DFT results

Calculations on Fe₂B₂O₅ (iron pyroborate) [P1̄, triclinic] (on the r2SCAN+U structure) with r2SCAN+U with independent particles and HSE06's gap, where absorption reaches 1 per μm (remark: by direct transitions alone, 0.50 eV above the indirect gap) yield a calculated optical gap of 4.00 eV. Experiment gives it a band gap of 3.6 eV (absorption edge from diffuse reflectance).
With rVV10, we obtain for orthorhombic germanium monosulfide a volume of 22.1 Å³/atom. Experimentally, it has a volume of 20.54 Å³/atom (diffraction).